{"formula": "InGaAlSb3 (indium gallium aluminum antimonide)", "sg": "P3m1, trigonal", "case": "(11-20) surface, thickness t = 8.9 Å", "xc": "HSE06 hybrid DFT", "ionization potential (IP) [eV]": 5.1}
{"formula": "IrPdSi2 (iridium palladium silicide)", "sg": "Pmn2_1, orthorhombic", "case": "(100) surface, thickness t = 8.7 Å", "xc": "r²SCAN+rVV10", "density of states within about 0.2 eV of the Fermi energy [states/eV per atom]": 0.387}
{"formula": "PtNi3", "sg": "C2/m", "case": "(001) surface, 8.5 Å film", "xc": "DFT-LDA", "density of states within about 0.2 eV of the Fermi energy [states/eV per atom]": 1.838, "spin polarization near EF [%]": -74.77, "max. atomic spin moment ms [μB]": 0.763}
{"formula": "oP10-CrB4(010) slab", "case": "thickness t = 8.2 Å", "xc": "r2SCAN meta-GGA", "surface energy per unit area [J m⁻²]": 4.2}
{"formula": "Ga4AlP5", "sg": "I-4m2", "case": "(100) surface, 3.9 Å film", "xc": "DFT (PBEsol)", "electron affinity (EA) [eV]": 3.8}
{"formula": "GeSiS2Se2", "sg": "P1, triclinic", "case": "Te atom occupying a Se lattice site, substitution level 1/12", "xc": "DFT (PBE)", "calculated widest DOS gap near the Fermi level EF [eV]": 1.467, "calculated E_gap (HOMO-LUMO) [eV]": 1.467}
{"formula": "Ta2O5", "sg": "Cmmm", "case": "under +0.8% of biaxial strain in the (001) plane", "xc": "B3LYP+D3(BJ)-ATM", "calculated widest DOS gap near the Fermi level EF [eV]": 3.965, "calculated E_gap (HOMO-LUMO) [eV]": 3.965, "experimental value": "Ta2O5 (phase not stated): band gap = 4.0 eV (n-type)"}
{"formula": "intermetallic Li2AuGa", "sg": "F-43m, cubic", "case": "Al atom occupying a Ga lattice site, substitution level 1/8", "xc": "r2SCAN meta-GGA", "density of states within about 0.4 eV of the Fermi energy [states/eV per atom]": 0.291}
{"formula": "Ti3MoN2 (titanium molybdenum nitride)", "sg": "Imm2, orthorhombic", "case": "(100) surface, thickness t = 8.3 Å", "xc": "DFT-LDA", "calculated electronic band gap [eV]": 0.0}
{"formula": "Pt3SeS5", "sg": "R3, rhombohedral", "xc": "DFT-LDA", "remark": "doubtful: it includes the strain energy of another functional's geometry", "E_f [eV per atom]": -0.5}
{"formula": "CdSiAs2", "sg": "R3m, rhombohedral", "xc": "PBE+D3(BJ)", "E_f [eV per atom]": 0.1, "experimental value": "CdSiAs2 (I-42d): formation enthalpy = -74.5 kJ/mol"}
{"formula": "Mg5Zn2O7 (magnesium zinc oxide)", "sg": "C2/m, monoclinic", "case": "Cu atom occupying a Mg lattice site (site 1 of 3), dopant: Cu, 10%", "xc": "DFT (PBE)", "M_tot per cell [μB]": 0.999, "max. atomic spin moment ms [μB]": 0.582}
{"formula": "Fe3Ge (iron germanide)", "sg": "Pm-3m, cubic", "case": "(111) surface, thickness t = 10.5 Å", "xc": "r2SCAN meta-GGA", "density of states within about 0.2 eV of the Fermi energy [states/eV per atom]": 0.718, "spin polarization near EF [%]": -26.27, "max. atomic spin moment ms [μB]": 2.811}
{"formula": "Hf3S5Se", "sg": "R3", "case": "sheet, 3 layers", "xc": "r²SCAN+D3(BJ)", "energy of cleavage [J m⁻²]": 0.3}
{"formula": "BiTeCl", "sg": "P6_3mc, hexagonal", "case": "2D form, 2 layers thick", "xc": "HSE06@PBE", "calculated direct gap Eg,dir [eV]": 1.757, "experimental value": "bulk BiTeCl (polar hexagonal layered, P63mc): band gap = 0.7 eV (optical spectroscopy)"}
{"formula": "L11 CoPt(11-20) slab", "sg": "R-3m, rhombohedral", "case": "thickness t = 6.7 Å", "xc": "DFT (PBEsol)", "nearest-neighbor distance averaged over all atoms [angstrom]": 2.499, "film thickness measured between the outermost atomic centers [angstrom]": 5.250, "shortest interatomic distance [angstrom]": 2.389}
{"formula": "MgGeN2(11-20) slab", "sg": "P3m1, trigonal", "case": "thickness t = 9.6 Å", "xc": "PBE0@PBE", "calculated direct gap Eg,dir [eV]": 2.780, "experimental value": "MgGeN2 (Pna21): band gap = 4.28 eV (film, optical transmittance)"}
{"formula": "bronze-phase TiO2(110) slab", "case": "thickness t = 10.7 Å", "xc": "DFT (PBE)", "electron affinity (EA) [eV]": 4.5, "experimental value": "TiO2 (phase not stated): electron affinity = 4.8 eV (single crystal, (110) face, derived from measured work function minus bulk Fermi level depth, UPS and conductivity)"}
{"formula": "BaSrHfTiO6", "sg": "Pmmm, orthorhombic", "xc": "vdW-DF-cx", "E_f [eV per atom]": -3.6}
{"formula": "SnZnTe2", "sg": "R3m", "xc": "HSE06@PBE", "calculated widest DOS gap near the Fermi level EF [eV]": 0.558, "calculated E_gap (HOMO-LUMO) [eV]": 0.558}
{"formula": "Mg2Cd4S5Se", "sg": "P3m1", "case": "Au substituting for Mg (next to 1 S and 3 Se), 1 in 6", "xc": "r²SCAN+rVV10", "remark": "doubtful", "M_tot per cell [μB]": 1, "max. atomic spin moment ms [μB]": 0.244}
{"formula": "Li2TaNbO6 (lithium tantalum niobium oxide)", "sg": "Fm-3m, cubic", "xc": "MS2", "remark": "doubtful", "hole effective mass (harmonic mean over directions) [m_e]": 1.619}
{"formula": "AlBAs2", "case": "(11-20) thin film, parent-cubic {110} orientation, thickness of about 9 Å, with replacement of the outermost arsenic by antimony", "xc": "HSE06 hybrid DFT", "calculated direct gap Eg,dir [eV]": 1.424}
{"formula": "intermetallic Co2Cu(100) slab", "sg": "C2/m, monoclinic", "case": "thickness t = 9.0 Å", "xc": "MACE-MPA-0 (machine-learned potential)", "surface energy per unit area [J m⁻²]": 2.0}
{"formula": "gamma-In2Se3", "xc": "DFT (PBEsol)", "a [angstrom]": 7.152, "unit-cell parameter c [angstrom]": 19.44, "experimental value": "a = 7.11, c = 19.34 Å (γ)"}
{"formula": "Al4Se3S", "sg": "P3m1, trigonal", "case": "neutral Al monovacancy (site 1 of 4), periodic cell with 32 atoms", "xc": "PBE+D3(BJ)", "average outward displacement of the defect's nearest neighbors [angstrom]": -0.660, "maximum host-atom displacement [angstrom]": 1.151}
{"formula": "Mg6O4SeS", "sg": "P-3m1, trigonal", "case": "Bi atom occupying a S lattice site, substitution level 1/4", "xc": "DFT-LDA", "density of states within about 0.4 eV of the Fermi energy [states/eV per atom]": 0.087}
{"formula": "In2AlP2As(11-20) slab", "sg": "P3m1, trigonal", "case": "thickness t = 6.2 Å", "xc": "r²SCAN+D3(BJ)", "ionization potential (IP) [eV]": 5.5}
{"formula": "Ba4Zr2HfTiO12", "sg": "I4mm, tetragonal", "xc": "DFT (PBEsol)", "volume [Å³ per atom]": 14}
{"formula": "Ge2SiN4", "sg": "Cc", "case": "neutral Ge-on-Si antisite, 28-atom cell", "xc": "DFT (PBE)", "calculated widest DOS gap near the Fermi level EF [eV]": 2.207, "calculated E_gap (HOMO-LUMO) [eV]": 2.207}
{"formula": "trigonal Te(0001) slab", "case": "thickness t = 4.0 Å", "xc": "r2SCAN meta-GGA", "work function φ [eV]": 4.2, "experimental value": "Te (P3121): work function = 4.8 eV (approximate value)"}
{"formula": "Na2CdSnTe4", "sg": "I-42m", "case": "(100) surface, 4.1 Å film", "xc": "DFT (PBEsol)", "nearest-neighbor distance averaged over all atoms [angstrom]": 2.920, "film thickness measured between the outermost atomic centers [angstrom]": 2.830, "shortest interatomic distance [angstrom]": 2.770}